| formula | symmetry | case | method | remark | result | experiment |
|---|---|---|---|---|---|---|
| ordered Hg$_{0.25}$Zn$_{0.75}$S$_{0.5}$Se$_{0.5}$ | P3m1, No. 156 | - | r²SCAN | - | mass per unit volume 5.665 g/cm³; average nearest-neighbor distance ⟨d$_{NN}$⟩ 2.396 Å; unit-cell parameter a 3.992 Å; c lattice constant 13.14 Å; mean distance between the mercury site and the 4 closest atoms 2.558 Å | - |
| Pt | Im-3m | - | GGA-PBEsol | - | average volume per atom 15.2 Å^3/atom | Pt (Fm-3m): volume 15.08 Å³/atom (diffraction) |
| MgYIr2In2 | P-3m1 | - | r²SCAN | - | DOS within ~0.2 eV of E$_{F}$ 0.374 states/eV per atom | - |
| SnPbNa$_{2}$Cl$_{6}$ | R3, No. 146 | - | r²SCAN | without LO-TO splitting | highest phonon wavenumber at q = 0 (without LO–TO splitting) 232 cm⁻¹ | - |
| La3In2Ga | P-3m1 | +0.75% uniaxial strain along [11-20] | r²SCAN | - | minimum optical phonon frequency ω$_{min}$ at the Γ point (imaginary modes negative) 59.18 cm⁻¹ | - |
| WNbS$_{2}$Te$_{2}$ | P$\bar{6}$m2, No. 187 | - | rVV10 | - | bulk modulus B 46 GPa | - |
| NiRu$_{2}$ | P$\bar{3}$m1, No. 164 | - | HISS | - | calculated E$_{gap}$ 0.00 eV | - |
| BaAu2P4 | Fddd | +1% biaxial strain in the (010) plane | r²SCAN | without LO-TO splitting | highest phonon wavenumber at q = 0 (without LO–TO splitting) 454 cm⁻¹ | - |
| Sn$_{4}$ScZrY$_{2}$ | Cm, No. 8 | - | r2SCAN+SOC | - | average volume per atom 25.4 Å^3/atom | - |
| SnIn$_{2}$BeAs$_{2}$P$_{2}$ | C2, No. 5 | pressurized to 1 GPa | WC | - | calculated minimum vertical band gap 0.554 eV | - |
| SnIn$_{2}$ZnP$_{4}$ | I$\bar{4}$2m, No. 121 | - | PBEsol+D3(BJ) | - | electron effective mass 0.07 m_e | - |
| ordered Sc$_{0.5}$In$_{0.5}$N | P$\bar{4}$m2, No. 115 | - | SCAN+rVV10 | - | average volume per atom 14.9 Å^3/atom | - |
| IrTa | Cmcm, No. 63 | - | HSE | - | DOS within ~0.2 eV of E$_{F}$ 0.320 states/eV per atom; average band velocity magnitude at E$_{F}$ 3.410 10⁵ m/s | - |
| Ti$_{3}$N$_{4}$ | R$\bar{3}$m, No. 166 | - | LDA | - | bulk modulus B 249 GPa | Ti3N4 (I-43d): bulk modulus 290 GPa (X-ray P-V equation of state in a diamond anvil cell) |
| SiSe2 | Ibam | - | HISS | - | calculated minimum vertical band gap 3.057 eV | - |
| Al$_{2}$Ru | Pnma, No. 62 | - | PET-OMAD-S (machine-learned potential) | - | average volume per atom 13.7 Å^3/atom | - |
| HfV2C2 | Immm | - | GGA-PBEsol | - | bulk modulus B 215 GPa | - |
| ordered Cs$_{0.75}$Rb$_{0.25}$Br$_{0.75}$I$_{0.25}$ | Amm2, No. 38 | - | WC | doubtful: it includes the strain energy of another functional's geometry | E$_{form}$ -1.83 eV/atom | - |
| TaGaO$_{4}$ | C2/m, No. 12 | - | r²SCAN | - | minimum optical phonon frequency ω$_{min}$ at the Γ point (imaginary modes negative) 88.06 cm⁻¹; relative permittivity ε$_{r}$ (electronic contribution, averaged over directions) 3.948; orientationally averaged refractive index in the long-wavelength limit 1.987 | - |
| ordered LaY$_{2}$Sn$_{0.5}$Si$_{0.5}$C | I4/mmm, No. 139 | - | WC | - | DOS within ~0.4 eV of E$_{F}$ 0.488 states/eV per atom | - |
| ordered Cs$_{0.5}$Rb$_{0.5}$TlHgS$_{2}$ | P2, No. 3 | - | r²SCAN | - | mean bond length at the Cs site for 8-fold coordination 3.709 Å; mean bond length at the Rb site for 8-fold coordination 3.680 Å | - |
| Pd3Zn | Pm-3m | +1.5% biaxial strain in the (001) plane | r2SCAN-L | - | average volume per atom 14.9 Å^3/atom | - |
| Al$_{3}$NiIrRu | P4mm, No. 99 | - | HSE | - | calculated E$_{gap}$ 0.00 eV | - |
| WIrTiAl | F-43m | - | optB88-vdW | - | calculated E$_{gap}$ 0.00 eV | - |